Simulation summary

We ran DFT (LDA) on ordered Hf0.5Zr0.25Ti0.25O2 in Amm2 and found that its volume is 10.3 Å³ per atom.
When PtMoS4 in P-6m2 is calculated with rev-vdW-DF2, the density of states within about 0.2 eV of the Fermi level is 0.502 states/eV per atom.
We ran DFT-PBEsol on TiMo3Ru4 in Cmmm (on the lattice of TiNb3Ru4) and found that its density of states within about 0.2 eV of the Fermi level is 0.721 states/eV per atom.
We ran DFT-PBEsol on Mn2IrCo in C2/m (remark: not the ground state) and found that its formation energy is -0.03 eV per atom.
Measurements on SiO2 (P42/mnm) find an optical gap of 8.75 eV (single crystal, 290 K, optical absorption threshold). We ran DFT (r2SCAN) on stishovite (SiO2) and found that its calculated band gap is 6.06 eV.
When HfZr3CN3 in R3m ((0001)-plane biaxial strain: +1.2%) is calculated with DFT-PBE, the lattice constant a is 3.299 Å, the lattice constant c is 31.73 Å, the density is 8.432 g/cm³, the mean distance to the nearest neighbour is 2.296 Å, the shortest distance from N to its first shell of neighbours is 2.275 Å and the longest distance from N to its first shell of neighbours is 2.379 Å.
When NiSnBr6 in R3 is calculated with rev-vdW-DF2, the volume is 28.3 Å³ per atom.
We ran PBE+D3(BJ) on HfSnP2Cl2 in Pm (on the lattice of HfSnP2Br2) and found that its mean distance to the nearest neighbour is 2.523 Å and its mean distance from the Cl site to its first shell of neighbours is 2.578 Å.